formula; space group; system; theory; remark; result; observed
Co; Fm3̄m; -; DFT (LDA); -; "density of states at the Fermi level 1.176 states/eV per atom; Fermi-surface average of v_F 3.712 10⁵ m/s; spin polarization around the Fermi energy -72.82 %; isotropic shear modulus μ (Hill approximation) 125.7 GPa; Young's modulus (Voigt–Reuss–Hill average) 324.9 GPa; c11 357.7 GPa"; "Young's modulus = 199.7 GPa (β (fcc), 298 K), C11 = 225 GPa (298 K); Co (P63/mmc): shear modulus = 76.532 GPa"
SnBaO₂S; P4/mmm; 10 GPa; DFT-PBE; -; density of states at the Fermi level 0.072 states/eV per atom; -
MoTi; Cmmm; -; rVV10; -; "density of states at the Fermi level 1.209 states/eV per atom; Fermi-surface average of v_F 4.357 10⁵ m/s"; -
4H-Cu; -; uniaxially strained by +1% along [112̄0]; DFT (LDA); -; "density of states at the Fermi level 0.303 states/eV per atom; Fermi-surface average of v_F 9.849 10⁵ m/s; elastic strain energy 0.418 meV per atom; uniaxial stress (+ tensile, − compressive) 1.429 GPa"; -
ordered NiGe₀.₅Si₀.₅; Pmc2₁; (001) biaxial strain, ε = +1.5%; DFT-PBE; -; density of states at the Fermi level 0.291 states/eV per atom; -
MoTiS₄; P6̄m2; 6 GPa; r2SCAN+rVV10; -; density of states at the Fermi level 0.242 states/eV per atom; -
ZrVC2; P4/mmm; +3% biaxial strain in the (001) plane, other dimensions held; DFT-PBE; -; "density of states at the Fermi level 0.543 states/eV per atom; Fermi-surface average of v_F 3.678 10⁵ m/s; elastic strain energy 33.46 meV per atom; average in-plane stress (σ_xx + σ_yy)/2 (tensile > 0) 15.05 GPa"; -
AgAu₇; Pmmm; +1.5% strain along the [001] axis, no transverse cell relaxation; DFT-PBE; -; density of states at the Fermi level 0.287 states/eV per atom; -
MnS; P6₃/mmc; -; DFT-PBE; -; "density of states at the Fermi level 0.018 states/eV per atom; largest on-site spin moment 3.891 μB"; MnS (α, Fm-3m): ordered moment = 5 μB (for Mn, low temperature, neutron diffraction)
GaZnCuSb₂; Pmmm; -; DFT-r2SCAN; doubtful; density of states at the Fermi level 0.432 states/eV per atom; -
Se; C2/m; 1.5 GPa; PBE+D2; doubtful: the k-mesh, or the interpolation on it, may be too coarse; density of states at the Fermi level 0.092 states/eV per atom; -
ZrNbCN; P4/mmm; -; WC; -; "density of states at the Fermi level 0.351 states/eV per atom; Fermi-surface average of v_F 7.914 10⁵ m/s"; -
Ta2NbN3; P-62m; -; DFT-r2SCAN; -; density of states at the Fermi level 0.102 states/eV per atom; -
Co₄Mn₄CN; P4/mmm; -; DFT-PBE; -; "density of states at the Fermi level 0.978 states/eV per atom; spin polarization around the Fermi energy -42.36 %; largest on-site spin moment 2.118 μB"; -
SnPbAu₄P₄; Amm2; (001) biaxial strain, ε = -2.25%; DFT-PBE; doubtful; density of states at the Fermi level 0.330 states/eV per atom; -
InBP₂; R3m; 3 GPa; DFT-PBE; -; density of states at the Fermi level 0.133 states/eV per atom; -